When ReCoP [Pnma] is calculated with DFT-PBEsol, the cell length a is 5.579 Å, the length of lattice vector b is 3.753 Å, the cell parameter along the c axis is 6.642 Å, the theoretical density is 13.19 g cm⁻³, the average nearest-neighbor distance is 2.207 Å and the shortest interatomic distance d_min is 2.147 Å.
We ran DFT-PBE on a neutral Al vacancy (site 4 of 4) in Ga2Al4PAs5 [P3m1] (36-atom cell) (remark: doubtful) and found that its computed widest DOS gap near the Fermi level E_F is 0.615 eV.
We ran MACE-MPA-0+D3(BJ) (machine-learned potential) on Pb substituting for In (site 1 of 3) in In3GaSe3S [P3m1] (under +3% of biaxial strain in the (0001) plane (on the ordered crystal's own axes), 1 in 12) and found that its substitution energy is 0.94 eV.
When a (11-20) slab of CsBiF6 (cesium hexafluorobismuthate) [R-3] (8.2 Å film) is calculated with HSE06@PBE, the electron affinity is 6.31 eV.
When SnWO5 [Pmc21] is calculated with MACE-MPA-0 (machine-learned potential) (remark: doubtful), the bulk modulus B is 150 GPa.
When ordered Na0.75Li0.25NbO3 [R3] is calculated with SevenNet-l3i5 (machine-learned potential), the modulus of rigidity (Hill average) is 26.03 GPa, the Young's modulus (Voigt–Reuss–Hill average) is 71.09 GPa, the frequency of the highest optical mode at Γ in the computed cell is 873.5 cm^-1, the LiNbO3–NaNbO3 mixing energy (R3c endmembers as reference) is 10.13 meV atom⁻¹, the Poisson's ratio (Voigt–Reuss–Hill average) is 0.366 and the polycrystalline longitudinal elastic wave velocity v_l is 5.341 km/s.
When the (001) surface of OsGa3 [P42/mnm] (10.1 Å film) is calculated with DFT-r2SCAN, the E_vac − E_F is 4.73 eV.
When a (110)-oriented ordered PbS0.8Te0.2 surface [I4/m] (20.1 Å film) is calculated with DFT-PBEsol, the average nearest-neighbor distance is 2.817 Å, the vertical distance between the film's topmost and bottommost nuclei is 18.61 Å and the shortest interatomic distance d_min is 2.682 Å.
We ran DFT (LDA) on ordered LiTa0.5Nb0.5N2 [C2/m] and found that its computed smallest valence-to-conduction band gap at the same k-point is 1.048 eV.
When Y3Au4 [R-3] is calculated with DFT-r2SCAN, the cell length a is 13.42 Å and the cell parameter along the c axis is 6.016 Å. In experiments on it, a = 13.366, c = 5.964 Å (296 K, X-ray diffraction).
When a two-dimensional (2D) nanosheet of BiSbBr6 is calculated with DFT-PBE, the heat of formation is -0.81 eV atom⁻¹.
When a Br dopant on a Te site (next to 1 Mo and 2 Re) in MoReS2Te2 [Imm2] (1 in 8) is calculated with DFT-r2SCAN, the density of states N(E) averaged over approximately E_F ± 0.4 eV is 0.312 states/eV per atom.